Compound & Space group & experiment & Functional & Remark & Result \\
\hline
LaPd$_2$Al$_2$ & P4/nmm & - & PBEsol & - & ΔE$_f$ -0.85 eV per atom \\
cubic InN & - & band gap 0.61 eV (zincblende, direct) & r2SCAN & - & calculated E$_g$ 0.00 eV \\
Ca$_5$Pt$_2$Sn & I4/mcm & - & PBE & - & theoretical density 5.25 g/cm3; formation energy with respect to competing phases -20 meV/atom; cohesive energy 3.77 eV per atom; N(E$_F$) 0.52 per eV per atom \\
Li$_2$(OH)$_2$·H$_2$O & Ama2 & - & r2SCAN+rVV10 & - & atomic volume 7.1 A^3/atom \\
Te$_7$SCl$_2$ & P1 & - & r2SCAN+D4 & - & theoretical density 4.56 g/cm3; formation energy with respect to competing phases 61 meV/atom \\
CuGaTeI & P3m1 & - & r2SCAN+rVV10 & - & magnetic moment per atom 0.00 μB/atom \\
CdSbO$_2$F & P2$_1$/m & - & r2SCAN & - & atomic volume 15.7 A^3/atom \\
Ca2NiIrI & P-6m2 & - & r2SCAN & - & theoretical density 6.09 g/cm3; formation energy with respect to competing phases -19 meV/atom; cohesive energy 4.27 eV per atom; N(E$_F$) 0.49 per eV per atom \\
CsLuSeBr$_2$ & Pnma & - & r2SCAN+rVV10 & - & magnetic moment per atom 0.00 μB/atom \\
Pb(SCN)Cl & Pnma & - & HSE06 & - & calculated E$_g$ 3.98 eV \\
BiCdS$_2$Cl & Pnma & - & r2SCAN+D3 & - & calculated E$_g$ 2.38 eV \\
BaMgSi & P6$_3$/mmc & BaMgSi (P4/nmm): volume 27.88 Å³/atom (diffraction) & r2SCAN & - & atomic volume 30.6 A^3/atom \\
Li$_3$TaO$_4$ & Pmn2$_1$ & Li3TaO4 (C2/c): volume 9.39 Å³/atom (diffraction) & PBE & - & atomic volume 11.6 A^3/atom \\
TiH & P63/mmc & - & r2SCAN & the magnetic order is undecided & magnetic moment per atom 0.26 μB/atom \\
(P4NH3S4)(NH3) & P1 & - & r2SCAN+D4 & - & atomic volume 16.7 A^3/atom \\
Ce$_3$Ti$_2$N$_6$ & I4/mmm & - & r2SCAN & - & magnetic moment per atom 0.00 μB/atom \\